Computed values

Q: What does GGA-PBEsol give for the (010) surface of Ti2Nb3N5 [C2/m] (8.6 Å film)?
A: The surface energy σ is 1.39 J m-2.

Task: estimate the r2SCAN+rVV10 result for vanadium replacing tin in tetragonal Zn2SnSe4 [I-4] (1 in 5).
Answer: total spin moment per cell 1 Bohr magnetons and maximum local spin moment 1.115 Bohr magnetons

Task: estimate the GGA-PBEsol result for a (100)-oriented tetragonal Cd2Hg2ZnSe5 surface [I-4m2] (8.5 Å film).
Answer: ionization potential 5.42 eV

Q: What does SCAN+rVV10 give for tetragonal Ca4Cu [P-42_1c] (remark: doubtful: it includes the strain energy of another functional's geometry)?
A: The ΔH_f is 0.01 eV/atom.

Q: What does vdW-DF2 give for a (100)-oriented tetragonal PbCdZn2Se4 surface [I-4] (9.2 Å film) (remark: doubtful: it includes the strain energy of another functional's geometry)?
A: The surface energy σ is 0.38 J m-2.

Q: What does GGA-PBEsol give for monoclinic CaV2O6 [C2/c]?
A: The bulk modulus is 38 GPa.
In the lab, CaV2O6 (C2/m) shows a bulk modulus of 49.1 GPa (powder, high-pressure synchrotron X-ray diffraction).

Q: What does r2SCAN+D3(BJ) give for nitrogen replacing oxygen (NO) (site 3 of 7) in monoclinic ordered Ge0.2Si0.8O2 [Cm] (1 in 20)?
A: The ΔE_sub is 5.30 eV.

Q: What does r2SCAN+D3(BJ)-ATM give for a neutral Sc vacancy (next to 8 Mg and 4 Sc) in Mg3Sc4Hf [P4/mmm] (32-atom cell, from the pure elements)?
A: The E_f is 1.71 eV.

Task: estimate the GGA-PBEsol result for tantalum replacing cobalt (TaCo) in B2 CoGa (1 in 16).
Answer: ΔE_sub 1.93 eV

Task: estimate the r²SCAN result for a (100)-oriented tetragonal Zr2Sb surface [I4/mmm] (8.2 Å film).
Answer: calculated band gap 0.00 eV

Q: What does MACE-MPA-0 (machine-learned potential) give for a neutral missing aluminum atom (VAl) (site 5 of 7) in tetragonal Ti5Al11 [P4mm] (32-atom cell, Ti-rich)?
A: The E_f is 1.62 eV.

Q: What does PBEsol+DMFT give for titanium replacing cobalt (TiCo) in C15 TaCo2 (6.25% Ti)?
A: The largest screened d-shell local moment in the paramagnetic phase is 0.290 Bohr magnetons and the maximum instantaneous local moment of a d shell is 1.607 Bohr magnetons.

Task: estimate the r²SCAN result for Co substituting for Ni in B20 NiSi [P213] (12.5% Co).
Answer: density of electronic states g(E) within roughly 0.4 eV on either side of the Fermi level 0.301 states/eV per atom

Q: What does r²SCAN give for a neutral missing tin atom (VSn) (4-fold site) in tetragonal Sr2Ir4ZnSn3 [P-4m2] (30-atom cell, from the pure elements)?
A: The E_f is 2.83 eV.

Task: estimate the rSCAN result for a neutral missing platinum atom (VPt) in cubic HfFe4Pt [F-43m] (24-atom cell) (remark: doubtful).
Answer: total spin moment per cell 38.15 Bohr magnetons

Q: What does r2SCAN+SOC give for indium replacing titanium (InTi) (7-fold site) in monoclinic Ti3B4 [C2/m] (1 in 15) (remark: doubtful: it includes the strain energy of another functional's geometry)?
A: The ΔE_sub is 3.69 eV.